Calculated properties

crystal & symmetry & case & theory & remark & result & observed \\
\hline
BaSn2O3 & C2 & neutral Sn interstitial, 36-atom cell & DD-r²SCANH+SOC & doubtful & computed largest eigenvalue gap in the neighborhood of the Fermi level 1.300 eV & - \\
ScAgZrSe4 & Imma & Te substituting for Se (next to 1 Ag, 2 Sc and 1 Zr), 1 in 32 & HSE06 & - & computed largest eigenvalue gap in the neighborhood of the Fermi level 0.990 eV; computed gap between the highest occupied and lowest unoccupied levels 0.990 eV & - \\
B2PSb & R3m & Se substituting for Sb, 1 in 7 & r2SCAN & - & computed largest eigenvalue gap in the neighborhood of the Fermi level 0.523 eV; computed gap between the highest occupied and lowest unoccupied levels 0.000 eV & - \\
ordered Ba0.75Ca0.25Se & P4/mmm, no. 123 & - & HSE06 & - & computed largest eigenvalue gap in the neighborhood of the Fermi level 2.783 eV; computed gap between the highest occupied and lowest unoccupied levels 2.783 eV & - \\
potassium manganese chloride (KMnCl3) & P-1, no. 2 & neutral V_Cl defect (site 1 of 3), supercell size: 30 atoms & HISS & - & computed largest eigenvalue gap in the neighborhood of the Fermi level 3.235 eV; computed gap between the highest occupied and lowest unoccupied levels 1.484 eV; total magnetic moment per cell 1 μ_B; largest local magnetic moment (spin contribution) 4.500 μ_B & - \\
Na2UO4 & Pbam & Ca substituting for Na, 1 in 8 & PBEsol & - & computed largest eigenvalue gap in the neighborhood of the Fermi level 1.937 eV; computed gap between the highest occupied and lowest unoccupied levels 0.000 eV & - \\
In2Al4AsSb5 & P1, no. 1 & neutral Sb_In defect (next to 1 As and 3 Sb), supercell size: 24 atoms & HSE06 & - & computed largest eigenvalue gap in the neighborhood of the Fermi level 0.286 eV; computed gap between the highest occupied and lowest unoccupied levels 0.286 eV & - \\
Cs2CoS2F & P-3m1, no. 164 & - & DD-r²SCANH & - & computed largest eigenvalue gap in the neighborhood of the Fermi level 2.333 eV; computed gap between the highest occupied and lowest unoccupied levels 2.333 eV & - \\
CsNa2H3 & Immm, no. 71 & neutral V_H defect (4-fold site), supercell size: 30 atoms & EV93 & - & computed largest eigenvalue gap in the neighborhood of the Fermi level 1.954 eV; computed gap between the highest occupied and lowest unoccupied levels 1.046 eV & - \\
ordered Sn0.0625Si0.4375Ge0.5 & C2, no. 5 & Bi_Ge defect (site 2 of 4), 1 out of 24 & HSE06 & - & computed largest eigenvalue gap in the neighborhood of the Fermi level 0.676 eV; computed gap between the highest occupied and lowest unoccupied levels 0.000 eV & - \\
Ba2LaRuO6 & R-3, no. 148 & Sc_Ba defect, 1 out of 6 & r2SCAN & not the ground state & computed largest eigenvalue gap in the neighborhood of the Fermi level 1.319 eV; computed gap between the highest occupied and lowest unoccupied levels 0.000 eV & - \\
beta-YDS & C2/m, no. 12 & Rh_Y defect, 1 out of 6 & CAM-B3LYP & - & computed largest eigenvalue gap in the neighborhood of the Fermi level 7.688 eV; computed gap between the highest occupied and lowest unoccupied levels 7.688 eV & - \\
MnCl2Br2 & P-1 & Nb substituting for Mn, 1 in 6 & DD-r²SCANH & - & computed largest eigenvalue gap in the neighborhood of the Fermi level 1.086 eV; computed gap between the highest occupied and lowest unoccupied levels 1.086 eV; total magnetic moment per cell 16 μ_B; largest local magnetic moment (spin contribution) 3.973 μ_B & - \\
wolframite-type gallium tantalate & - & Ca_Ga defect, 1 out of 4 & DD-RSH-CAM & - & computed largest eigenvalue gap in the neighborhood of the Fermi level 4.324 eV; computed gap between the highest occupied and lowest unoccupied levels 1.563 eV; total magnetic moment per cell 1 μ_B; largest local magnetic moment (spin contribution) 0.448 μ_B & undoped GaTaO4 (P2/c): band gap = 4.61 eV (powder, diffuse reflectance) \\
YSc4AlN6 & Pmmm, no. 47 & Pb_Sc defect (site 1 of 2), 1 out of 8 & r2SCAN & - & computed largest eigenvalue gap in the neighborhood of the Fermi level 0.225 eV; computed gap between the highest occupied and lowest unoccupied levels 0.000 eV & - \\
Sr2CaNAs & Imma, no. 74 & - & HSE06 & - & computed largest eigenvalue gap in the neighborhood of the Fermi level 1.098 eV; computed gap between the highest occupied and lowest unoccupied levels 1.098 eV & - \\
chalcopyrite AIS & I-42d, no. 122 & - & HSE06 & - & computed largest eigenvalue gap in the neighborhood of the Fermi level 1.497 eV; computed gap between the highest occupied and lowest unoccupied levels 1.497 eV & band gap = 1.9 eV (chalcopyrite) \\
Mg4Al2Ta2SeN7 & P1, no. 1 & far configuration & HISS & - & computed largest eigenvalue gap in the neighborhood of the Fermi level 3.029 eV; computed gap between the highest occupied and lowest unoccupied levels 1.386 eV & - \\
Ge2Si5 & I-4m2, no. 119 & Sn_Ge defect (site 2 of 2), 12.5% Sn-doped & evGW@r²SCAN & - & computed largest eigenvalue gap in the neighborhood of the Fermi level 0.773 eV; computed gap between the highest occupied and lowest unoccupied levels 0.773 eV & - \\
silver astatide (AgAt) & F-43m, no. 216 & neutral V_At defect, supercell size: 32 atoms & HSE06 & - & computed largest eigenvalue gap in the neighborhood of the Fermi level 0.566 eV; computed gap between the highest occupied and lowest unoccupied levels 0.000 eV & - \\
Ba2MnAs2O8 & P-1, no. 2 & Sn_As defect, 1 out of 4 & r²SCAN+rVV10 & doubtful & computed largest eigenvalue gap in the neighborhood of the Fermi level 0.592 eV & - \\
ordered Ga0.5Al0.5P0.75As0.25 & Pm, no. 6 & - & r²SCAN+D3(BJ)-ATM & - & computed largest eigenvalue gap in the neighborhood of the Fermi level 1.692 eV; computed gap between the highest occupied and lowest unoccupied levels 1.692 eV & - \\
Ba4N2HBr & R-3m & neutral Ba vacancy (3-fold site), 32-atom cell & HSE06 & - & computed largest eigenvalue gap in the neighborhood of the Fermi level 0.878 eV; computed gap between the highest occupied and lowest unoccupied levels 0.327 eV; total magnetic moment per cell 2 μ_B; largest local magnetic moment (spin contribution) 0.652 μ_B & - \\
GeGa4Se7 & Pc, no. 7 & neutral V_Ga defect (site 1 of 4), supercell size: 48 atoms & HISS & - & computed largest eigenvalue gap in the neighborhood of the Fermi level 1.623 eV; total magnetic moment per cell 1 μ_B; largest local magnetic moment (spin contribution) 0.422 μ_B & - \\